{"compound": "CrF₃", "space_group": "R3̄c", "method": "PBE+D3", "remark": "D3 may have made this false", "calculated lowest direct bandgap [eV]": 1.84}
{"compound": "GdFe3(BO3)4", "space_group": "R32", "method": "r²SCAN+D3", "heat of formation [eV atom⁻¹]": -2.4}
{"compound": "BaV₂O₆·H₂O", "space_group": "P2₁2₁2₁", "method": "revPBE", "remark": "it relaxed far from the starting structure", "mean atomic volume [A^3/atom]": 16}
{"compound": "tetragonal rutile SnO₂", "method": "r²SCAN+rVV10", "remark": "without LO-TO splitting", "maximum zone-center phonon frequency (no LO-TO splitting) [cm^-1]": 772, "experimental value": "highest zone-centre phonon = 779.2 cm⁻¹ (rutile, powder, Raman)"}
{"compound": "CaTi2O4-type MgCr₂O₄", "method": "rev-vdW-DF2", "c33 [GPa]": 368, "c44 [GPa]": 120, "c66 [GPa]": 121}
{"compound": "D024 TiPd3", "space_group": "P63/mmc", "method": "r²SCANh", "mean atomic volume [A^3/atom]": 15, "experimental value": "TiPd3 (Pm-3m): volume = 13.94 Å³/atom (diffraction)"}
{"compound": "wulfenite (PbMoO₄)", "space_group": "I4₁/a", "method": "vdW-DF-cx", "isotropic modulus of rigidity [GPa]": 27.0, "isotropic modulus of elasticity E [GPa]": 72.1, "orientation-averaged Poisson's ratio": 0.337, "c11 [GPa]": 113, "c12 [GPa]": 68.9, "c13 [GPa]": 52.8, "experimental value": "shear modulus = 25 GPa (wulfenite, single crystal, 298 K, isotropic average), Young's modulus = 66 GPa, Poisson's ratio = 0.35, C11 = 109.2 GPa (experiment of Coquin 1971), C12 = 63.2 GPa (single crystal, 293 K), C13 = 51 GPa (wulfenite, single crystal, 298 K)"}
{"compound": "inverse spinel NiFe2O4", "space_group": "Imma", "method": "optB86b-vdW", "remark": "the same as without the splitting, since it is a metal in optB86b-vdW", "highest phonon frequency as q → 0 including the nonanalytic term [cm^-1]": 614}
{"compound": "gray As", "space_group": "R3̄m", "method": "HSE06+D3, Reuss's bound, as under hydrostatic pressure", "compression modulus [GPa]": 57, "experimental value": "bulk modulus = 41.2 GPa (single crystal, single-crystal X-ray diffraction in helium at room temperature)"}
{"compound": "baryte (BaSO₄)", "method": "r²SCAN0", "calculated lowest direct bandgap [eV]": 9.50}
{"compound": "NH₆AsO₄", "space_group": "I4̄2d", "method": "r²SCAN+D3", "electronic dielectric constant": 2.49}
{"compound": "monoclinic TaNi₃", "method": "DFT-PBE", "lattice parameter a [Å]": 4.547, "b [Å]": 5.129, "unit cell dimension c [Å]": 8.653, "∠(a, c) [degrees]": 100.84, "experimental value": "a = 4.532, b = 5.125, c = 8.632 Å (quoted cell, on the paper's own axes)"}
{"compound": "KTP-type RbTiO(AsO₄)", "method": "PBE0", "heat of formation [eV atom⁻¹]": -2.2}
{"compound": "SrIn₂As₂", "space_group": "P6₃/mmc", "method": "optB88-vdW", "mean atomic volume [A^3/atom]": 29}
{"compound": "Bi₄Ge₃O₁₂", "space_group": "I4̄3d", "method": "revPBE+D3", "lattice parameter a [Å]": 10.546, "experimental value": "a = 10.52 Å"}
{"compound": "monoclinic K₃YF₆", "method": "revPBE+D3", "lattice parameter a [Å]": 6.403, "b [Å]": 6.653, "unit cell dimension c [Å]": 11.104, "∠(a, c) [degrees]": 124.54, "experimental value": "a = 6.338, b = 6.543 Å (single crystal, single-crystal X-ray diffraction, on the paper's own axes)"}
{"compound": "wurtzite GaN", "space_group": "P63mc", "method": "SCAN", "mean atomic volume [A^3/atom]": 11, "experimental value": "volume = 11.52 Å³/atom (diffraction)"}
{"compound": "B19 TiPt", "space_group": "Pmma", "method": "vdW-DF-cx", "mean atomic volume [A^3/atom]": 15, "experimental value": "TiPt (Pm-3m): volume = 16.26 Å³/atom (diffraction)"}
{"compound": "hambergite (Be₂(BO₃)(OH))", "method": "PBE0", "remark": "of the electrons alone, at long wavelengths", "refractive index": 1.57, "double refraction": 0.0727, "experimental value": "refractive index = 1.591 (hambergite, at 589 nm, single tabulated index), size of the birefringence = 0.072 (hambergite, single crystal, at 589 nm, natural mineral)"}
{"compound": "chalcopyrite AgGaSe₂", "method": "HSEsol", "remark": "of the electrons alone, at long wavelengths", "refractive index": 2.67, "double refraction": 0.0260, "experimental value": "refractive index = 2.8 (chalcopyrite), size of the birefringence = 0.0328 (ne < no)"}
{"compound": "Ti4Ni2O", "space_group": "Fd-3m", "method": "revTPSS", "remark": "in its own antiferromagnetic order", "net magnetization [μB/atom]": 0.0}
{"compound": "vacancy-ordered double perovskite Rb2TeBr6", "space_group": "Fm-3m", "method": "r²SCANh", "calculated bandgap [eV]": 2.6, "experimental value": "optical gap = 2.07 eV (powder, UV-visible absorption edge)"}
{"compound": "altaite (PbTe)", "method": "revTPSS", "compression modulus [GPa]": 41, "experimental value": "bulk modulus = 45.6 GPa (rock salt, 0 K, ultrasonic wave velocity in single crystal)"}
{"compound": "tenorite (CuO)", "method": "RPBE", "remark": "the same as without the splitting, since it is a metal in RPBE", "highest phonon frequency as q → 0 including the nonanalytic term [cm^-1]": 499}